Calculated properties

We ran PBE+U on monoclinic silver copper vanadium oxide (AgCuV2O4) (No. 8) and found that its volume is 12.5 A^3/atom.

We ran PBE on ReMoN2O2 (Pc) (at 2 GPa) and found that its volume is 10.1 A^3/atom.

We ran LAK on YAgOS (I-4m2) (at 6 GPa) and found that its volume is 17.7 A^3/atom.

We ran PBE+D3(BJ) on In4Ga4SSe7 (Pm) (+2.4% uniaxial strain along [010]) and found that its volume is 26.8 A^3/atom.

When hexagonal zirconium nickel silicide (ZrNi6Si6) (No. 191) (-0.75% uniaxial strain along [0001]) is calculated with PET-OMat-S (machine-learned potential), the volume is 12.3 A^3/atom.

When orthorhombic Ni2PdIn3 intermetallic (No. 65) is calculated with PBEsol, the volume is 17.9 A^3/atom.

When tetragonal lutetium indium oxide (LuInO3) (No. 140) is calculated with MACE-MPA-0 (machine-learned potential), the volume is 13.3 A^3/atom.

We ran EAM (force field) on orthorhombic TaW2 intermetallic (No. 69) (-1.2% biaxial strain in the (001) plane) and found that its volume is 16.2 A^3/atom.

When orthorhombic tantalum niobium carbide (TaNb3C4) (No. 47) is calculated with MACE-MPA-0 (machine-learned potential), the volume is 11.4 A^3/atom.

We ran revPBE on trigonal LiNbO3 and found that its volume is 11.2 A^3/atom. Measurements on it find a volume of 10.55 Å³/atom (diffraction).

When alpha-MnS (No. 225) is calculated with r2SCAN+rVV10 (remark: not the ground state), the volume is 17.6 A^3/atom. Experimentally, MnS (Fm-3m) has a volume of 17.82 Å³/atom (diffraction).

We ran PBEsol on monoclinic lanthanum tantalum oxide (LaTaO4) (No. 4) and found that its volume is 12.5 A^3/atom. Measurements on LaTaO4 (Cmc21) find a volume of 13.70 Å³/atom (diffraction).